Formula  Symmetry  Case  Theory  Volume [Å³ per atom]  expt.
La2GaScO6  P4/mmm  -  DFT-PBE  12.8  -
tetragonal Ru2Sr3O7  -  -2.4% strain applied along the [001] axis  DFT-PBEsol  12.8  unstrained Ru2Sr3O7 (I4/mmm): volume 12.96 Å³/atom (diffraction)